Computed values

crystal, space group, system, functional, result, experiment
monoclinic ordered Sn0.375Si0.625, "Pm, no. 6", -, SevenNet-l3i5 (machine-learned potential), V/N 25.9 Å³ per atom, -
rhombohedral InGaAl2O6, "R3, no. 146", "-3% biaxial strain in (10-10), no Poisson relaxation", PBE, mean nearest-neighbour distance 1.899 Å; shortest O nearest-neighbour distance 1.852 Å; longest O bond length in the first coordination shell 2.296 Å, -
rock-salt NbN, -, at 12 gigapascals, PBE, computed bandgap energy 0.00 eV, "NbN (Fm-3m) at ambient pressure: band gap 0 eV (a metal, no gap)"
defect chalcopyrite CdGa2Se4, -, -, r2SCAN, hole eff. mass (directional harmonic avg.) 0.390 mₑ, -